Simulation summary

rhombohedral AlCl₃ in R-3c, neutral antisite Al on the Cl sublattice, 32-atom supercell, Cl-rich conditions; GGA-PBE; defect formation energy: 8.93 eV
orthorhombic ZnCd₂Te₃(010) in Imm2, 20.2 Å thick film; PET-OMAD-S (machine-learned potential); surface energy per unit area: 0.27 J/m2
AgAl3 in C2/m, In substituting for Ag, 1 in 9; PET-MAD-S 1.6 (machine-learned potential); substitutional energy: 0.46 eV
hexagonal Mg₇Li in P-6m2, neutral antisite Mg on the Li sublattice, +0.5% biaxial strain in the (0001) plane, 48-atom supercell; GGA-PBEsol; mean outward relaxation of the nearest neighbours around the defect: 0.021 Å; largest atomic shift in the host crystal: 0.025 Å
Mg3CdHg5Zn3S12 in P31m; GGA-PBEsol; volume per atom: 23.1 Å^3/atom
Bi₄Sb₂S₉, two-dimensional crystal; HSEsol; electron affinity (EA): 5.18 eV
tetragonal BeO(001) in P4₂/mnm, 9.4 Å thick film; HSEsol; calculated energy gap: 7.00 eV; vs observed: bulk BeO (P63mc): band gap 10.6 eV
Hf₂Te₃S₃, substitutional Zr impurity at the Hf site (10-fold site) in a sheet, doped with 25% zirconium, biaxially strained in-plane by +1%; GGA-PBEsol; vacuum work function: 4.77 eV
4H-PbI₂, two-dimensional crystal, 3 ML; PBE0@PBE; calculated energy gap: 3.75 eV; vs observed: PbI2 (P63mc): optical gap 2.58 eV (nanostructure, 3 layers, 3 nm, 4 K, exciton photoluminescence peak wavelength)
orthorhombic GeSi₃ in Amm2, at a (11-20) biaxial strain of +0.75%; GGA-PBE; calculated largest spacing between adjacent energy levels near the Fermi level: 0.291 eV; calculated energy gap between occupied and unoccupied states: 0.291 eV
cubic GaSb(001) in Pa-3, 3.8 Å thick film; GGA-PBE; ionisation energy: 5.17 eV; vs observed: GaSb (F-43m): ionisation energy 4.91 eV
monoclinic Al₃GaIn₂Sb₆ in C2; GGA-PBE; volume per atom: 32.1 Å^3/atom
Hf4S4TeSe3, sheet; GGA-PBEsol; E_f: -1.38 eV atom⁻¹
monoclinic GaInSe₂ in Cm, two-dimensional crystal, 1 ML; PBE+D3(BJ); average nearest-neighbor distance: 2.516 Å; thickness excluding van der Waals radii: 5.121 Å; a-axis length: 6.738 Å
NbS₂I₂, substitutional Te impurity at the I site in a sheet, Te doping level: 8.33%; r²SCAN; thickness excluding van der Waals radii: 4.076 Å; mean distance between the dopant and its 2 nearest neighbours: 2.904 Å; ΔA_atom/A_atom: -0.455 %
ferroelectric NaNO₂(110), 12.1 Å thick film; revTPSS; calculated direct band gap: 2.771 eV; vs observed: bulk NaNO2 (Imm2): optical gap 3.22 eV (77 K, optical absorption onset)
trigonal Cd₂SSe(11-20) in P3m1, 4.3 Å thick film; LDA (remark: doubtful: it includes the strain energy of another functional's geometry); surface energy per unit area: 0.40 J/m2
monoclinic Al₄InP₃As₂ in Cm; GGA-PBE; E_f: -0.50 eV atom⁻¹
bismuthinite (Bi2S3) in Pnma, sheet, 2 layers; LDA; average electron effective mass: 0.24 m_0
ZrHfSe₂S₂, two-dimensional crystal; PET-MAD-S 1.6+D3(BJ) (machine-learned potential); E_f: -1.64 eV atom⁻¹
monoclinic IrTiSi₂ in P2₁/m; WC (remark: doubtful: it includes the strain energy of another functional's geometry); E_f: -0.65 eV atom⁻¹
tetragonal BiOI in P4/nmm, two-dimensional crystal, 1 ML; r2SCAN+D3(BJ); average nearest-neighbor distance: 2.687 Å; thickness excluding van der Waals radii: 6.172 Å; a-axis length: 3.989 Å
rock-salt YS in Fm-3m; PET-OMat-S (machine-learned potential); volume per atom: 21.1 Å^3/atom; vs observed: volume 20.65 Å³/atom (diffraction)
CuPt-ordered In₂AsSb(11-20) in R3m, 6.7 Å thick film; GGA-PBEsol; surface energy per unit area: 0.49 J/m2